Computed values

Task: estimate the DFT (r2SCAN) result for Bi3GaHf2 in P-4m2, no. 115 (-3% equibiaxial strain in (001)).
Answer: density of states N(E) averaged over approximately E_F ± 0.2 eV 0.369 states/eV per atom, strain energy per atom 26.01 meV/atom and average in-plane stress (tensile positive) -6.064 GPa

Q: What does DFT (PBEsol) give for W2YLaN6 in Amm2, no. 38?
A: The E_f is -1.04 eV atom⁻¹.

Task: estimate the DFT (PBEsol) result for VMnFeSn in F-43m.
Answer: volume per atom 12.9 Å³/atom

Task: estimate the HSE06+D3 result for BCl3 in P63/m, no. 176 (at 4 GPa).
Answer: a-axis lattice constant 5.686 angstrom, unit-cell edge length c 5.929 angstrom, crystal density 2.344 g/cm³, average nearest-neighbour interatomic distance 1.723 angstrom, shortest B–X distance (X in the first shell) 1.723 angstrom and maximum first-shell B–neighbour separation r_max 1.723 angstrom
As measured, BCl3 (BCl3 type, P63/m) at ambient pressure has a = 6.14, c = 6.603 Å (90 K). As measured, BCl3 (hexagonal, P63) at ambient pressure has a density of 1.8 g/cm³ (calculated from crystal structure).

Q: What does DFT (PBEsol) give for Y2Ba2O5 in C2/m, no. 12 (uniaxial strain ε = -3% along [100])?
A: The volume per atom is 16.7 Å³/atom.

Task: estimate the DFT (PBEsol) result for Cs2SrCaH6 in Fm-3m.
Answer: volume per atom 20.3 Å³/atom

Q: What does DFT (LDA) give for Ti3ZrGe2 in I4mm, no. 107?
A: The density of states N(E) averaged over approximately E_F ± 0.2 eV is 0.987 states/eV per atom.

Q: What does PET-MAD-S 1.6 (machine-learned potential) give for Zr2P2O in C2/m, no. 12 (-1% equibiaxial strain in (100))?
A: The volume per atom is 18.6 Å³/atom.

Task: estimate the DFT (r2SCAN) result for WSc3O in Pm-3m, no. 221 (cell parameters taken from Sc3NbO).
Answer: average nearest-neighbour interatomic distance 2.396 angstrom and W-site bond length averaged over the 12 nearest neighbours 3.130 angstrom

Q: What does DFT (PBEsol) give for HfSiC2 in P63mc (at 7.5 GPa)?
A: The volume per atom is 12.5 Å³/atom.

Task: estimate the SOGGA11 result for Al6P5As in P-4m2, no. 115 (uniaxial strain ε = +1.6% along [001]).
Answer: strain energy per atom 1.186 meV/atom and applied uniaxial stress (σ > 0 for tension) 1.184 GPa

Task: estimate the HSE06+D3(BJ) result for Al4Se3S in Cm, no. 8 (remark: doubtful).
Answer: electron effective mass 0.42 mₑ

Task: estimate the DFT (PBEsol) result for KB3S5 in P1, no. 1 (uniaxial strain ε = +1.2% along [010]).
Answer: volume per atom 20.5 Å³/atom

Task: estimate the PET-OMAD-S (machine-learned potential) result for hcp Ir in P63/mmc, no. 194.
Answer: elastic stiffness coefficient c44 127.1 GPa, highest Γ-point phonon frequency of the simulation cell 202.1 cm⁻¹, isotropic Poisson ratio (VRH) 0.288, longitudinal acoustic velocity (polycrystalline average) 5.134 km s⁻¹, polycrystalline transverse sound velocity 2.802 km s⁻¹ and Debye temperature derived from elastic moduli 385.7 K
As measured, Ir (Fm-3m) has a longitudinal speed of sound of 5.38 km/s (298 K). As measured, Ir (fcc, Fm-3m) has a Poisson's ratio of 0.26 (298 K, annealed), a transverse speed of sound of 3050 m/s and a Debye temperature of 425 K (0 K).

Task: estimate the hybrid DFT (HSE06) result for Ba3CaSi8 in R32.
Answer: G_VRH 38.43 GPa, modulus of elasticity (Hill average) 94.99 GPa, highest Γ-point phonon frequency of the simulation cell 410.3 cm⁻¹, mixing enthalpy with respect to P4332 BaSi2 and P4332 CaSi2 2.634 meV/atom, isotropic Poisson ratio (VRH) 0.236 and longitudinal acoustic velocity (polycrystalline average) 5.367 km s⁻¹

Task: estimate the HISS result for Pb5S2Se2Te in R3m, no. 160 (uniaxial strain ε = +2% along [0001]).
Answer: calculated E_g 0.97 eV

Q: What does DFT (r2SCAN) give for Cd2Ge2AsP3 in C2 (+2% uniaxial strain along [100])?
A: The volume per atom is 23.3 Å³/atom.

Q: What does OFR2 give for TiNbMo3 in R3m?
A: The density of states N(E) averaged over approximately E_F ± 0.2 eV is 0.683 states/eV per atom.

Task: estimate the TM result for Ir2Mg2P in P4/mbm, no. 127.
Answer: volume per atom 15.9 Å³/atom

Task: estimate the DFT (PBEsol) result for La2Tl2SSe3 in P3m1 (remark: doubtful).
Answer: electron effective mass 0.81 mₑ

Task: estimate the rVV10 result for GaTlSSe in R3m, no. 160.
Answer: E_f -0.35 eV atom⁻¹

Task: estimate the DFT (PBEsol) result for Bi3CdN in Pm-3m, no. 221.
Answer: E_f 0.48 eV atom⁻¹

Task: estimate the DFT (PBEsol) result for Zn2CdMgS4 in I-42m, no. 121 (uniaxial strain ε = +0.75% along [110]).
Answer: volume per atom 21.4 Å³/atom

Task: estimate the r2SCAN+SOC result for tetragonal Pt2Si (uniaxial strain ε = +1% along [001]).
Answer: volume per atom 15.5 Å³/atom
Experiment gives unstrained Pt2Si (I4/mmm) a volume of 15.49 Å³/atom (diffraction).